Computed values

We ran SevenNet-l3i5 (machine-learned potential) on GaAlNP [Pmm2] (-1% biaxial strain in the (001) plane) and found that its volume per atom is 15.1 Å³/atom.

When Bi2SSeTe [R3m] is calculated with r2SCAN+D4, the volume per atom is 30.1 Å³/atom.

We ran DFT (PBE) on hexagonal-diamond Ge (+3.6% biaxial strain parallel to (10-10), zero out-of-plane strain) and found that its min. optical phonon freq. at Γ (imag. as negative) is 55.68 cm^-1.

When Ga3Al3N5P [P3m1, trigonal] (-1% strain applied along the [1-100] axis) is calculated with DFT (PBE), the average DOS within approximately ±0.4 eV of the Fermi level is 0.060 states/eV per atom, the strain energy is 0.979 meV atom⁻¹ and the uniaxial normal stress (compression negative) is -2.459 GPa.

We ran DFT (PBE) on wurtzite AlN [P63mc] (+1.6% uniaxial strain along [0001]) and found that its me* is 0.29 m0.

When a sheet of CaH4ZnO4 (-1% biaxial strain in its plane) is calculated with rev-vdW-DF2, the E_vac − E_VBM is 4.37 eV.

When half-Heusler LuNiSb is calculated with PBE+U (remark: doubtful), the modulus of rigidity (Hill average) is 58.70 GPa, the Young's modulus (Voigt–Reuss–Hill average) is 146.2 GPa, the single-crystal elastic constant C11 is 187.9 GPa, the single-crystal elastic constant C12 is 49.27 GPa, the single-crystal elastic constant C44 is 52.52 GPa and the νH is 0.245.

We ran WC on half-Heusler NbFeSb and found that its volume per atom is 17.3 Å³/atom.

When Gd2IrRh4B4 [Fmmm, orthorhombic] is calculated with PBE+U, the net magnetization is 1.32 μB/atom.

When In2AlSb3 [Imm2, orthorhombic] is calculated with HSE06@PBE, the calculated Eg is 0.88 eV.

We ran MACE-MPA-0 (machine-learned potential) on Ba2ScTaO6 [Pmm2] (+1.5% uniaxial strain along [100]) and found that its strain energy is 2.347 meV atom⁻¹ and its uniaxial normal stress (compression negative) is 3.387 GPa.

When LuYOsMg [F-43m] is calculated with DFT (PBE), the formation energy is -0.17 eV/atom.

We ran DFT-LDA on HfWCSi [R3m, rhombohedral] and found that its average DOS within approximately ±0.2 eV of the Fermi level is 0.416 states/eV per atom and its average electron speed at the Fermi level is 3.854 10⁵ m/s.

When Mg2AsI [P3m1, trigonal] is calculated with DFT (PBEsol), the me* is 0.13 m0.

We ran SCAN on Ba2NbZrO6 [P4/mmm, tetragonal] and found that its density of states at the Fermi energy is 0.228 states/eV per atom.

We ran r2SCAN meta-GGA on VO2(R) (+0.5% isotropic strain within the (001) plane) (remark: doubtful) and found that its volume per atom is 9.7 Å³/atom. In experiments on unstrained VO2 (P42/mnm), the volume is 9.77 Å³/atom (diffraction).

When HfZr2VTe8 [P3m1, trigonal] is calculated with rev-vdW-DF2, the formation energy is -0.72 eV/atom.

When MgCu3O4 [P-43m, cubic] (at 8 GPa) is calculated with vdW-DF-cx (remark: doubtful), the volume per atom is 10.9 Å³/atom.

When MoW2O9 [Cmmm] (-1.5% uniaxial strain along [001]) is calculated with r2SCAN+rVV10, the calculated smallest direct gap is 1.310 eV.

When ordered CsI0.5Br0.5 [Fm-3m, cubic] (+1.6% isotropic strain within the (001) plane) is calculated with LAK, the strain energy is 2.165 meV atom⁻¹ and the average in-plane normal stress (+ tensile, − compressive) is 0.495 GPa.

When ordered Hf0.5Zr0.5Ge2SiO8 [C2/m, monoclinic] (-2.25% isotropic strain within the (001) plane) is calculated with SCAN (remark: doubtful: it includes the strain energy of another functional's geometry), the strain energy is 9.925 meV atom⁻¹.

We ran DFT (PBEsol) on PtCoNiSi6 [P3m1, trigonal] (at 4.5 GPa) and found that its lattice parameter a is 3.806 angstrom, its lattice parameter c is 9.607 angstrom, its D_calc is 6.630 g cm⁻³, its mean nearest-neighbour distance is 2.291 angstrom and its mean bond length between the Pt site and its 8 nearest neighbours is 2.449 angstrom.

We ran DFT (PBE) on ZrMnSn2 [Pmm2, orthorhombic] (nonmagnetic calculation) and found that its calculated Eg is 0.00 eV.

When Fe2Ge3 [P-4c2, tetragonal] is calculated with MACE-MPA-0 (machine-learned potential) (remark: without LO-TO splitting), the top zone-centre optical mode is 294 cm^-1.